{"formula": "SeTe4Zn5", "sg": "R3m", "case": "(11-20) slab, 4.2 Å film", "xc": "PBE", "calculated band-gap energy [eV]": 2.81}
{"formula": "Cd3HgTe5Zn", "sg": "Cm", "case": "(010) slab, 9.1 Å film", "xc": "PBE", "remark": "doubtful: it includes the strain energy of another functional's geometry", "surface energy σ [J m-2]": 0.16}
{"formula": "Cd5HgS3Te3", "sg": "P3m1", "case": "I-for-Te substitution (site 2 of 3), 1 in 9", "xc": "PBE", "remark": "doubtful: it includes the strain energy of another functional's geometry", "energy of substitution [eV]": -0.04}
{"formula": "Mo4S7Se", "sg": "Cm", "case": "Cl-for-S substitution (site 2 of 7), 14.3% Cl", "xc": "PBE+D3(BJ)", "unit cell dimension a [Å]": 25.36, "unit-cell edge length b [Å]": 3.161, "unit-cell edge length c [Å]": 5.449, "mean distance between the dopant and its 3 nearest neighbours [Å]": 2.526, "relative change in volume per atom [%]": 0.854}
{"formula": "rock-salt ClLi", "sg": "Fm-3m", "case": "(110) slab, 14.3 Å film", "xc": "r2SCAN", "mean distance to the closest neighbouring atom [Å]": 2.452, "geometric slab thickness excluding atomic radii [Å]": 12.72, "minimum interatomic distance [Å]": 2.362}
{"formula": "CNTaW", "sg": "Pmm2", "case": "Nb-for-Ta substitution, 25% Nb", "xc": "r2SCAN", "density of electronic states g(E) within roughly 0.4 eV on either side of the Fermi level [states/eV per atom]": 0.092}
{"formula": "K3NaO8SeTe", "sg": "P3m1", "xc": "PBEsol", "highest Γ-point phonon frequency of the simulation cell [cm^-1]": 871.8}
{"formula": "Mo2S3Te", "sg": "Cm", "xc": "GLLB-SC", "harmonic mean of the directional hole effective masses [m_0]": 1.026}
{"formula": "Ge2PbSi", "sg": "R3m", "case": "neutral Pb vacancy, 28-atom cell, from the pure elements", "xc": "LDA", "remark": "doubtful: it includes the strain energy of another functional's geometry", "defect formation enthalpy ΔHf [eV]": 0.45}
{"formula": "C2GeSi", "sg": "R3m", "case": "neutral C-on-Si antisite defect, 28-atom cell", "xc": "PBEsol", "mean outward displacement of first-shell atoms from the defect site [Å]": -0.226, "maximum host-atom displacement Δr_max [Å]": 0.234}
{"formula": "In2S4Zn", "sg": "I41/amd", "lab value": "In2S4Zn (hexagonal, P63mc): band gap 2.5 eV (powder, 300 K, UV-Vis diffuse reflectance)", "xc": "HSEsol", "calculated largest spacing between adjacent energy levels near the Fermi level [eV]": 2.376, "calculated HOMO-LUMO energy gap ΔEHL [eV]": 2.376}
{"formula": "WMoS3Se", "sg": "Pm", "case": "sheet, 1 layer", "xc": "LDA", "remark": "doubtful", "IP [eV]": 5.89}
{"formula": "Na2S2Zn", "sg": "Ibam", "xc": "PBE", "unit cell dimension a [Å]": 6.459, "unit-cell edge length b [Å]": 11.17, "unit-cell edge length c [Å]": 5.961}
{"formula": "Al2As4In3P", "sg": "R3m", "case": "(11-20) slab, 4.2 Å film", "xc": "PBEsol", "remark": "doubtful: it includes the strain energy of another functional's geometry", "surface energy σ [J m-2]": 0.54}
{"formula": "GeSi2N4", "sg": "P21/m", "case": "neutral N interstitial, 28-atom cell", "xc": "HSE06", "remark": "doubtful", "calculated largest spacing between adjacent energy levels near the Fermi level [eV]": 2.876}
{"formula": "NiSi4Ti", "sg": "R-3m", "case": "(11-20) slab, 7.3 Å film", "xc": "PBEsol", "density of electronic states g(E) within roughly 0.2 eV on either side of the Fermi level [states/eV per atom]": 0.472}